Calculated properties

Mg₂AgInS₄ (magnesium silver indium sulfide) (I-42m), antimony substituting for magnesium, 1 of 10 replaced by r2SCAN (remark: doubtful: the moment doesn't fit the electron count, so bands are partly filled on this k-mesh) → calculated largest energy gap near the Fermi level 1.825 eV, calculated HOMO-LUMO energy gap ΔEHL 0.000 eV
Ge₂S₃Se (Cm), iodine substituting for selenium, 25% I doping by r2SCAN+D3(BJ) → cell parameter along the b axis 5.954 Å, c-axis lattice parameter 5.894 Å, mean distance between the dopant and its 2 nearest neighbours 2.745 Å, ΔV/V (per-atom volumes) 1.967 %
Ba₂Cu₃O₅ (barium copper oxide) (Immm) by r2SCAN+rVV10 → formation energy from the elements -1.64 eV atom⁻¹
Cr3Si-type V₃Ni, manganese substituting for nickel, 1 of 8 replaced by HSE06 → density of states within about 0.4 eV of the Fermi energy 0.766 states/eV per atom
intermetallic Au₂Sn₃ (10-10) (R-3c), 8.4 Å slab by PBEsol → surface energy γ 0.51 J/m²
intermetallic Ca₂Pt₃PdZn₄ (C222), silver substituting for zinc (site 2 of 3), 1 of 12 replaced by N12 (remark: doubtful: it includes the strain energy of another functional's geometry) → substitutional energy 0.82 eV
YAgSeTe (Cmm2), neutral Y vacancy (next to 4 Se and 2 Te), 32-atom cell, from the pure elements by BLYP (remark: doubtful: it includes the strain energy of another functional's geometry) → formation energy E_f 5.73 eV
intermetallic Mg₅In (100) (Amm2), 9.7 Å slab by TM → vacuum work function 3.57 eV
intermetallic W₃Mo₅ (Pmm2) by r2SCAN+D3(BJ)-ATM+SOC → density of states within about 0.4 eV of the Fermi energy 0.522 states/eV per atom
Nb₂NiSi₂ (niobium nickel silicide) (C2/m) by PBEsol → mean atomic volume 14.0 Å³/atom
BaHOBr (010) (Pnma), 6.5 Å slab by HSE06 → calculated energy gap 5.22 eV
InN (indium nitride), yttrium substituting for indium, 1 of 24 replaced by HSE06 → calculated largest energy gap near the Fermi level 0.912 eV, calculated HOMO-LUMO energy gap ΔEHL 0.912 eV; vs measured: undoped InN (P63mc): band gap = 0.7 eV (photoluminescence)